DFT results

A freestanding sheet of RuOCl2 (Immm) (1L nanosheet) was studied in MACE-MPA-0 (machine-learned potential) (remark: doubtful: it includes the strain energy of another functional's geometry), where its heat of formation equals -0.92 eV atom⁻¹.

PdNiB (Pmn21) was studied in DFT (LDA) (remark: doubtful: it includes the strain energy of another functional's geometry), where its heat of formation equals -0.15 eV atom⁻¹.

Within PBE+D3(BJ), W3S4Se2 (Cm) is found to have a heat of formation of -0.81 eV atom⁻¹.

Within DFT-PBEsol, Hf2Zr2TiAlN6 (C2) is found to have a heat of formation of -1.78 eV atom⁻¹.

Within DFT-PBEsol, Ruddlesden-Popper Ba2SnO4 is found to have a heat of formation of -2.45 eV atom⁻¹.

Within SevenNet-0 (machine-learned potential), FeCoB2 (Amm2) is found to have a heat of formation of -0.41 eV atom⁻¹.

Be3La2As2P2 (Amm2) was studied in PET-MAD-S 1.6 (machine-learned potential), where its heat of formation equals -0.78 eV atom⁻¹.

Cs4AgAu3O4 (Fmm2) was studied in SevenNet-l3i5 (machine-learned potential), where its heat of formation equals -0.84 eV atom⁻¹.

Within DFT-PBEsol, RuC2 (Pmmn) is found to have a heat of formation of 0.51 eV atom⁻¹.

SrAg2Si2 (I4/mmm) was studied in DFT (LDA), where its heat of formation equals -0.38 eV atom⁻¹.

Within PET-OMat-S+D3(BJ) (machine-learned potential), CdZn2S2Se (P3m1) is found to have a heat of formation of -0.70 eV atom⁻¹.

Within PET-OMat-S (machine-learned potential), MnFe5 (P-3m1) is found to have a heat of formation of 0.04 eV atom⁻¹.

Within DFT-PBEsol, GeHfN2O (Cm) (remark: doubtful: it includes the strain energy of another functional's geometry) is found to have a heat of formation of -1.35 eV atom⁻¹.

Within MACE-MPA-0+D3(BJ) (machine-learned potential), α-Bi2Se3 is found to have a heat of formation of -0.45 eV atom⁻¹. In experiments on it, the formation enthalpy is -140.2 kJ/mol (298 K).

2H-MoTe2 (P63/mmc) was studied in DFT (LDA), where its heat of formation equals -0.29 eV atom⁻¹. Experimentally, MoTe2 (P21/m) has a formation enthalpy of -84 kJ/mol (powder, 298.15 K, quoted from O'Hare and Hope).

Within PET-MAD-S 1.6 (machine-learned potential), Ti2ZnSi (Pmmm) is found to have a heat of formation of -0.46 eV atom⁻¹.